First-principles data

optB88-vdW run on GeBrCl [Pc] finished: net magnetization = 0.00 μB/atom
DFT (PBEsol) run on Mg2Ir3Ge [P-3m1] finished: electron–phonon coupling constant times mean square phonon energy = 43 meV², logarithmically averaged phonon energy ħω_log = 15.1 meV
DFT (r2SCAN) run on Sc3ZrCu4 [Im-3m, #229] finished: decomposition energy ΔE_d (compound minus competing phases) = 20 meV/atom, N(E_F) = 0.65 per eV per atom
DFT (PBE) run on LiMoN2 [R3m, #160] finished: ΔE_f = -0.51 eV per atom; vs measured: LiMoN2 (R3): formation enthalpy -390 kJ/mol, or -1 eV/atom (high-temperature calorimetry)
DFT (r2SCAN) run on BaSrTiO4 [I4mm, #107] finished: electronic contribution to the dielectric constant = 4.66, frequency of the lowest-lying optic mode at the zone centre = 47 1/cm, wavenumber of the highest vibrational mode at the Brillouin zone center with TO–LO splitting = 657 1/cm, lowest polar phonon frequency = 47 1/cm
r2SCAN+rVV10 run on TeSeO4 [P21, #4] finished: volume per atom = 14.1 Å³/atom; vs measured: TeSeO4 (P1): volume 15.14 Å³/atom (diffraction)
DFT (r2SCAN) run on ZrCoGa [P-62m, #189] finished: maximum local moment m_max = 0.98 μ_B, absolute DOS spin polarization at E_F = 6 %
HSE06, on the structure from r2SCAN+rVV10 run on KMgPO4 [Pna21, #33] finished: high-frequency dielectric constant (HSE06) = 2.27
DFT (r2SCAN) run on Ca2CdP2 [Cmc21] finished: compression modulus = 53 GPa
DFT (r2SCAN) run on Ag5Sn [R32, #155] finished: D_calc = 9.98 g cm⁻³, decomposition energy ΔE_d (compound minus competing phases) = 15 meV/atom, energy of cohesion = 2.92 eV per atom, N(E_F) = 0.28 per eV per atom
DFT (r2SCAN) run on RbKSiO3 [P21, #4] finished: compression modulus = 47 GPa
DFT (r2SCAN) run on LiZn2BO4 [I-42m, #121] finished: D_calc = 4.64 g cm⁻³, decomposition energy ΔE_d (compound minus competing phases) = 32 meV/atom, energy of cohesion = 4.83 eV per atom
DFT (r2SCAN) run on cubic sodium tungsten bronze (NaWO3) finished: D_calc = 7.27 g cm⁻³, decomposition energy ΔE_d (compound minus competing phases) = 4 meV/atom, energy of cohesion = 5.80 eV per atom, N(E_F) = 0.19 per eV per atom
r2SCAN+rVV10 run on Sr6PbSn2Se9 [Cm, #8] finished: volume per atom = 29.8 Å³/atom
r2SCAN, for the best-conducting or the mean polarisation run on ordered K0.5Li1.5Au [P4/nmm, #129] finished: lowest plasmon energy (best-conducting or mean polarization) = 5.98 eV
DFT (r2SCAN) run on LiGaO2 [I-42d, #122], temperature: 300, carriers: electrons, doping: 19 finished: AMSET-calculated n-type mobility at 300 K along the axis with the second-highest mobility = 142 cm²/(V s), POP share of the total electron scattering rate at 300 K (pure crystal) = 74 %, μ_n from AMSET at 300 K and 10¹⁹ electrons/cm³ = 77 cm²/(V s), σ (AMSET, n_e = 10¹⁹ cm⁻³, T = 300 K) = 123 S/cm, zT_max (n-type, 300 K, assumed κ_lat) = 0.10, deformation potential constant E_1 for electrons = 1.9 eV